compound; symmetry; functional; result; experimental value
Hf1 N2 Sc1; I4_1/amd; the Boltzmann equation for a metal (on r2SCAN's electron-phonon coupling, with PBEsol's spin-orbit correction); "electron λ_mfp (300 K, r2SCAN, any SOC correction applied) 9.6 nm; phonon-limited electrical resistivity at room temperature 11.32 micro-ohm cm; 300 K resistivity of 8-nm-wide square nanowires from r2SCAN, corrected for spin-orbit interaction where applicable 19.9 micro-ohm cm; electron Drude lifetime τD at room temperature from r2SCAN, with spin–orbit correction if any 9.5 fs; resistivity anisotropy ρ_max/ρ_min (r2SCAN, with any spin-orbit correction) 1.19; phonon-limited resistivity at room temperature along the most conductive direction (r2SCAN, with any spin-orbit correction) 10.72 micro-ohm cm"; -
Li5 Pd4 Pt1; P4/m; the Boltzmann equation for a metal (on r2SCAN's electron-phonon coupling, with PBEsol's spin-orbit correction); "electron λ_mfp (300 K, r2SCAN, any SOC correction applied) 21.5 nm; phonon contribution to the electrical resistivity at room temperature at the r2SCAN level, with any spin-orbit coupling (SOC) correction included 5.18 micro-ohm cm; 300 K resistivity of 8-nm-wide square nanowires from r2SCAN, corrected for spin-orbit interaction where applicable 10.5 micro-ohm cm; electron Drude lifetime τD at room temperature from r2SCAN, with spin–orbit correction if any 21.9 fs; resistivity anisotropy ρ_max/ρ_min (r2SCAN, with any spin-orbit correction) 1.14; phonon-limited resistivity at room temperature along the most conductive direction (r2SCAN, with any spin-orbit correction) 4.77 micro-ohm cm"; -
H6 La2 Th1; I4/mmm; the Boltzmann equation for a metal (on r2SCAN's electron-phonon coupling, with PBEsol's spin-orbit correction); "electron λ_mfp (300 K, r2SCAN, any SOC correction applied) 13.6 nm; phonon-limited electrical resistivity at room temperature 15.84 micro-ohm cm; 300 K resistivity of 8-nm-wide square nanowires from r2SCAN, corrected for spin-orbit interaction where applicable 31.0 micro-ohm cm; electron Drude lifetime τD at room temperature from r2SCAN, with spin–orbit correction if any 23.7 fs; resistivity anisotropy ρ_max/ρ_min (r2SCAN, with any spin-orbit correction) 1.22; phonon-limited resistivity at room temperature along the most conductive direction (r2SCAN, with any spin-orbit correction) 14.88 micro-ohm cm"; -
Ag1 Na2 Sb2; C2/m; the Boltzmann equation for a metal (on r2SCAN's electron-phonon coupling, with PBEsol's spin-orbit correction); "electron λ_mfp (300 K, r2SCAN, any SOC correction applied) 7.1 nm; phonon contribution to the electrical resistivity at room temperature at the r2SCAN level, with any spin-orbit coupling (SOC) correction included 46.60 micro-ohm cm; 300 K resistivity of 8-nm-wide square nanowires from r2SCAN, corrected for spin-orbit interaction where applicable 51.8 micro-ohm cm; electron Drude lifetime τD at room temperature from r2SCAN, with spin–orbit correction if any 12.5 fs; resistivity anisotropy ρ_max/ρ_min 3.09; electron-phonon resistivity at room temperature along the direction of highest conductivity 31.43 micro-ohm cm"; -
B1 Ru1; P6_3/mmc; phonons alone in r2SCAN, at 300 K; "electron λ_mfp (300 K, r2SCAN, any SOC correction applied) 2.7 nm; phonon contribution to the electrical resistivity at room temperature at the r2SCAN level, with any spin-orbit coupling (SOC) correction included 23.34 micro-ohm cm"; -
As1 La2 Si1; Cmcm; phonons alone in r2SCAN, at 300 K; "electron λ_mfp (300 K, r2SCAN, any SOC correction applied) 5.5 nm; phonon contribution to the electrical resistivity at room temperature at the r2SCAN level, with any spin-orbit coupling (SOC) correction included 68.99 micro-ohm cm"; -
Ca2 F1 Ga2 N2 Na1; Cmcm; phonons alone in r2SCAN, at 300 K; "electron λ_mfp (300 K, r2SCAN, any SOC correction applied) 12.5 nm; phonon contribution to the electrical resistivity at room temperature at the r2SCAN level, with any spin-orbit coupling (SOC) correction included 24.22 micro-ohm cm"; -
P1 W1; P6_3/mmc; the Boltzmann equation for a metal (on r2SCAN's electron-phonon coupling, with PBEsol's spin-orbit correction); "electron λ_mfp (300 K, r2SCAN, any SOC correction applied) 5.1 nm; phonon contribution to the electrical resistivity at room temperature at the r2SCAN level, with any spin-orbit coupling (SOC) correction included 22.18 micro-ohm cm; line resistivity at 8 nm linewidth and 300 K (square cross-section) 20.3 micro-ohm cm; electron Drude lifetime τD at room temperature from r2SCAN, with spin–orbit correction if any 6.2 fs; resistivity anisotropy ρ_max/ρ_min (r2SCAN, with any spin-orbit correction) 2.21; phonon-limited resistivity at room temperature along the most conductive direction (r2SCAN, with any spin-orbit correction) 14.08 micro-ohm cm"; -
Sc5SbTe5; C2/m; the Boltzmann equation for a metal (on r2SCAN's electron-phonon coupling, with PBEsol's spin-orbit correction); "electron λ_mfp (300 K, r2SCAN, any SOC correction applied) 7.6 nm; phonon contribution to the electrical resistivity at room temperature at the r2SCAN level, with any spin-orbit coupling (SOC) correction included 36.14 micro-ohm cm; 300 K resistivity of 8-nm-wide square nanowires from r2SCAN, corrected for spin-orbit interaction where applicable 47.7 micro-ohm cm; Drude relaxation time at room temperature 14.6 fs; resistivity anisotropy ρ_max/ρ_min (r2SCAN, with any spin-orbit correction) 1.38; phonon-limited resistivity at room temperature along the most conductive direction (r2SCAN, with any spin-orbit correction) 32.46 micro-ohm cm"; -
monoclinic CoGe; C2/m; phonons alone in r2SCAN, at 300 K; "electron λ_mfp (300 K, r2SCAN, any SOC correction applied) 8.0 nm; phonon-limited electrical resistivity at room temperature 14.64 micro-ohm cm"; CoGe (P213): resistivity = 120 μΩ cm (300 K)
B12 Sc2 Ti3 Y1; P6/mmm; phonons alone in r2SCAN, at 300 K; "electron λ_mfp (300 K, r2SCAN, any SOC correction applied) 15.6 nm; phonon contribution to the electrical resistivity at room temperature at the r2SCAN level, with any spin-orbit coupling (SOC) correction included 8.15 micro-ohm cm"; -
C1 N3 Ti4; R-3m; phonons alone in r2SCAN, at 300 K; "electron λ_mfp (300 K, r2SCAN, any SOC correction applied) 5.0 nm; phonon contribution to the electrical resistivity at room temperature at the r2SCAN level, with any spin-orbit coupling (SOC) correction included 18.29 micro-ohm cm"; -
TlOsOBr4; C2/m; the Boltzmann equation for a metal (on r2SCAN's electron-phonon coupling, with PBEsol's spin-orbit correction); "electron λ_mfp (300 K, r2SCAN, any SOC correction applied) 7.7 nm; phonon contribution to the electrical resistivity at room temperature at the r2SCAN level, with any spin-orbit coupling (SOC) correction included 89.12 micro-ohm cm; 300 K resistivity of 8-nm-wide square nanowires from r2SCAN, corrected for spin-orbit interaction where applicable 46.0 micro-ohm cm; electron Drude lifetime τD at room temperature from r2SCAN, with spin–orbit correction if any 19.5 fs; resistivity anisotropy ρ_max/ρ_min 32.59; electron-phonon resistivity at room temperature along the direction of highest conductivity 38.75 micro-ohm cm"; -
P1 Ta1 V2; Cmcm; the Boltzmann equation for a metal (on r2SCAN's electron-phonon coupling, with PBEsol's spin-orbit correction); "electron λ_mfp (300 K, r2SCAN, any SOC correction applied) 5.4 nm; phonon-limited electrical resistivity at room temperature 33.03 micro-ohm cm; 300 K resistivity of 8-nm-wide square nanowires from r2SCAN, corrected for spin-orbit interaction where applicable 49.5 micro-ohm cm; electron Drude lifetime τD at room temperature from r2SCAN, with spin–orbit correction if any 13.4 fs; resistivity anisotropy ρ_max/ρ_min (r2SCAN, with any spin-orbit correction) 1.08; phonon-limited resistivity at room temperature along the most conductive direction (r2SCAN, with any spin-orbit correction) 31.60 micro-ohm cm"; -
Ca7 Pd8 Y1; Pmm2; phonons alone in r2SCAN, at 300 K; "electron λ_mfp (300 K, r2SCAN, any SOC correction applied) 35.2 nm; phonon contribution to the electrical resistivity at room temperature at the r2SCAN level, with any spin-orbit coupling (SOC) correction included 9.23 micro-ohm cm"; -
α-Hf; -; the Boltzmann equation for a metal (on r2SCAN's electron-phonon coupling, with PBEsol's spin-orbit correction); "electron λ_mfp (300 K, r2SCAN, any SOC correction applied) 5.0 nm; phonon contribution to the electrical resistivity at room temperature at the r2SCAN level, with any spin-orbit coupling (SOC) correction included 31.19 micro-ohm cm; 300 K resistivity of 8-nm-wide square nanowires from r2SCAN, corrected for spin-orbit interaction where applicable 45.7 micro-ohm cm; Drude relaxation time at room temperature 9.3 fs; resistivity anisotropy ρ_max/ρ_min (r2SCAN, with any spin-orbit correction) 1.07; phonon-limited resistivity at room temperature along the most conductive direction (r2SCAN, with any spin-orbit correction) 29.80 micro-ohm cm"; -